First-principles data

Mo$_{5}$Ni (space group Cmmm) (external pressure of 7.5 GPa) was studied in GGA-PBEsol, where its volume equals 14 Å³/atom.
Within AM05, calcium titanate (space group Amm2) is found to have an E − E(P4mm) of 2.05 meV/atom.
Within rev-vdW-DF2, SnGe3Se3Te (space group Pm) is found to have a unit-cell parameter a of 4.457 angstrom, a cell length b of 4.041 angstrom, a c lattice constant of 11.43 angstrom, a theoretical density of 5.655 g/cc, an average nearest-neighbour interatomic distance of 2.637 angstrom and a lattice parameter β (conventional cell) of 90.77 °.
potassium thioantimonite (space group R3c) was studied in PET-OMAD-S (machine-learned potential) (remark: without LO-TO splitting), where its maximum zone-center phonon frequency (no LO-TO splitting) equals 320 1/cm.
Within PBE+D3(BJ), PtSSe (space group P3m1) (P3m1-type order, 60% pairs of dissimilar atoms) is found to have a unit-cell parameter a of 3.675 angstrom, a c lattice constant of 23.62 angstrom, a theoretical density of 9.197 g/cc and an average nearest-neighbour interatomic distance of 2.454 angstrom.
cubic cesium germanium iodide was studied in AM05, where its enthalpy of formation equals -1.2 eV atom⁻¹.
Within r²SCAN, a 2D sheet of Sn$_{3}$SSe$_{5}$ (under an in-plane biaxial strain of +1%) is found to have a harmonic average of the effective mass of holes over crystal directions of 0.406 m₀, a total energy per atom referenced to zero strain of 2.275 meV/atom and an avg. in-plane σ$_{2D}$ (tension > 0) of 0.839 N/m.
lutetium fluoride (space group P-3m1) ([0001] axis strained uniaxially by -3.6%) was studied in PBE+D3 (remark: doubtful), where its lowest q = 0 optical phonon frequency ν$_{opt}$ (minus sign if imaginary) equals 48.81 1/cm.
Experiment gives SiO2 (P3121) a volume of 12.58 Å³/atom (diffraction). Within non-SCC DFTB (tight binding), silica (space group Ima2) is found to have a volume of 17 Å³/atom.
Within HSE, a 2D sheet of BiSb$_{3}$S$_{6}$ (under an in-plane biaxial strain of -0.8%) (remark: doubtful: the step to a band edge, which was taken from another method's bands, may not hold here) is found to have an IP of 6.0 eV.
Within PET-OMat-S (machine-learned potential), Ruddlesden-Popper Ba2PbO4 (space group I4/mmm) (at 20 GPa) is found to have a lowest q = 0 optical phonon frequency ν$_{opt}$ (minus sign if imaginary) of 102.9 1/cm.
Hg$_{4}$S$_{2}$SeTe (space group R3m) was studied in PET-OMAD-S (machine-learned potential), where its bulk modulus B$_{0}$ equals 50 GPa.
Within GGA-PBEsol, GaAlN2 (space group P3m1) (on the lattice of InAlN2) is found to have an average nearest-neighbour interatomic distance of 2.018 angstrom and an avg. NN distance at the Ga site (4 neighbors) of 2.052 angstrom.
KH$_{2}$PO$_{3}$S (space group Cm) ((010) biaxial strain, ε$_{∥}$ = +1%, ε$_{⊥}$ = 0) was studied in GLLB-SC, where its electron band mass equals 0.52 m₀.
Within GGA-PBEsol, Ca$_{5}$CdO$_{6}$ (space group Cm) ([100] axis strained uniaxially by +1.5%) is found to have a unit-cell parameter a of 11.84 angstrom, a cell length b of 3.902 angstrom, a c lattice constant of 8.302 angstrom, a theoretical density of 3.542 g/cc, an average nearest-neighbour interatomic distance of 2.263 angstrom and a shortest Ca–X distance (X in the first shell) of 2.260 angstrom.
ordered Mg$_{0.5}$Zn$_{0.5}$O (space group Cm) was studied in r²SCAN, where its shortest Zn–X distance (X in the first shell) equals 1.976 angstrom and its longest Zn–X distance (X = first-shell neighbor) equals 1.988 angstrom.
Li$_{2}$HfWO$_{6}$ (space group R3) was studied in GW (G0W0@PBEsol), where its calculated minimum vertical band gap equals 4.814 eV.
tantalum pentoxide (space group C2/m) (initialized in the C2 phase) was studied in SevenNet-l3i5 (machine-learned potential), where its E − E(C2/m) equals 0.00 meV/atom.
Within GGA-PBE, pyrochlore Pb2Ta2O7 (space group Fd-3m) is found to have a theoretical density of 9.322 g/cc, an average nearest-neighbour interatomic distance of 2.106 angstrom, a unit-cell parameter a of 10.82 angstrom and an avg. NN distance at the Ta site (6 neighbors) of 2.018 angstrom.
Within PW91, SnSi$_{3}$C$_{2}$Ge$_{2}$ (space group Cm) is found to have a calculated energy gap of 0.0 eV.
Cd3BN3 (space group P4/mmm) was studied in GGA-PBEsol (remark: doubtful), where its enthalpy of formation equals 0.2 eV atom⁻¹.
As measured, unstrained Si3N4 (P31c) has an optical gap of 5.6 eV (powder, diffuse reflectance edge). α-silicon nitride (biaxially strained by +3% in the (0001) plane) was studied in GFN1-xTB (tight binding), where its calculated energy gap equals 4.2 eV.
HfTiSi2 (space group P21/m) (+3.38% shear strain between [010] and [100]) was studied in r²SCAN, where its mean density of states in a window of roughly ±0.2 eV centred on E$_{F}$ equals 0.256 states/eV per atom.
In$_{5}$AlN$_{6}$ (space group P3m1) (biaxially strained by -1.5% in the (0001) plane) was studied in PBEsol+D3, where its volume equals 14 Å³/atom.